Calculated properties

Q: What does r2SCAN+rVV10 give for La₂ZrBe₄ (R3̄m, rhombohedral)?
A: The density is 5.34 g/cm³, the energy above competing phases is 108 meV/atom, the cohesive energy is 4.36 eV/atom and the states at Fermi level is 0.21 per eV per atom.

Task: estimate the rev-vdW-DF2 result for Y₂Te₂S (R3̄m, rhombohedral).
Answer: density 5.19 g/cm³ and energy above competing phases 123 meV/atom

Q: What does DFT-r2SCAN give for Nd₃YSe₆ (R3, rhombohedral)?
A: The bulk modulus is 59 GPa.

Task: estimate the DFT-r2SCAN result for Li₁₃Zn₁₁N₁₂ (P1, triclinic).
Answer: shear modulus 91 GPa and Young's modulus 218 GPa

Q: What does r2SCAN+rVV10 give for the (101̄) surface plane of Ca₂Pb₂MgSnTe₆ (C2/m, monoclinic)?
A: The surface energy is 0.39 J/m².

Q: What does DFT-r2SCAN give for the (112̄0) surface plane of Be₇Al₂C₂N₄ (R3̄c, rhombohedral)?
A: The surface energy is 1.92 J/m².

Q: What does r2SCAN+rVV10 give for TlPO₂F₂ (Cmcm, orthorhombic)?
A: The formation energy is -2.30 eV per atom.

Q: What does a learned potential, on a structure that the potential relaxed and DFT didn't give for WTeO₆ (R3̄, rhombohedral)?
A: The volume by a learned potential, on a structure that it relaxed and DFT didn't is 11.77 Å³ per atom, the formation energy by a learned potential, on a structure that it relaxed and DFT didn't is -1.563 eV per atom and the energy above rivals by a learned potential, on a structure that it relaxed and DFT didn't is 41 meV per atom.

Q: What does the study of a defect in HSE06 (with r2SCAN+rVV10's lattice and size correction) give for interstitial hydrogen in zincblende BeTe?
A: The defect's donor level by HSE06, below the conduction-band bottom is 1.80 eV, the defect's acceptor level by HSE06, above the valence-band top is 0.87 eV, the defect's deepest level by HSE06, from the nearer band edge is 0.87 eV and the formation energy of interstitial H⁺ at the valence-band top, from H2 gas, by HSE06 is 1.57 eV.

Q: What does DFT-r2SCAN give for Hf3TaC4 (Pm-3m)?
A: The formation energy is -1.00 eV per atom.

Q: What does DFT-HSE06 give for RbAc₆P₅Te₂ (R3̄m, rhombohedral)?
A: The volume is 34.1 Å³ per atom.

Task: estimate the r2SCAN+rVV10 result for La₃AlBr₃ (Pm3̄m, cubic).
Answer: volume 33.1 Å³ per atom

Q: What does DFT-r2SCAN give for Cs2Na10Pt13Cu10 (C2/m)?
A: The density is 9.08 g/cm³, the energy above competing phases is 40 meV/atom, the cohesive energy is 3.80 eV/atom and the states at Fermi level is 0.23 per eV per atom.

Q: What does DFT-r2SCAN give for SrTa₂O₆ (I4/mmm, tetragonal)?
A: The shear modulus is 124 GPa and the Young's modulus is 312 GPa.

Task: estimate the DFT-r2SCAN result for GeB3O6 (P21/c).
Answer: formation energy -2.27 eV per atom

Q: What does RPA, on RPBE's structures give for the (101) surface plane of Pt₃Ga₂GeSi₃ (Imm2, orthorhombic) (sites: 2)?
A: The adsorption energy of H in the RPA is -0.18 eV, the adsorption energy of CO in the RPA is 0.05 eV and the adsorption energy of H less that of CO in the RPA is -0.22 eV.

Q: What does DFT-HSE06 give for YAgTe₂ (P4̄2₁m, tetragonal)?
A: The computed band gap is 1.44 eV.

Q: What does DFT-r2SCAN give for Cs₄TeO₅ (I4, tetragonal)?
A: The density is 5.15 g/cm³ and the cohesive energy is 3.46 eV/atom.

Task: estimate the DFT-r2SCAN result for NaAg₂MgZnGa₃S₈ (P2, monoclinic).
Answer: volume 21.9 Å³ per atom

Task: estimate the DFT-HSE06 result for Nd2SmPa3O12 (Imma) (remark: 4f levels left out).
Answer: computed band gap 4.41 eV

Q: What does DFT-r2SCAN give for AgRe₂N₄ (I4̄2m, tetragonal)?
A: The magnetic moment is 0.00 μB per atom.

Q: What does DFT-r2SCAN give for NiSnF₆ (R3̄, rhombohedral)?
A: The volume is 12.9 Å³ per atom.
Experimentally, NiSnF6 (R-3) has a volume of 13.18 Å³/atom (diffraction).

Task: estimate the DFT-r2SCAN result for CaGdO₂ (R3̄m, rhombohedral).
Answer: volume 14.1 Å³ per atom

Task: estimate the DFT-HSE06 result for SrBe₂N₂ (I4/mcm, tetragonal).
Answer: computed band gap 3.06 eV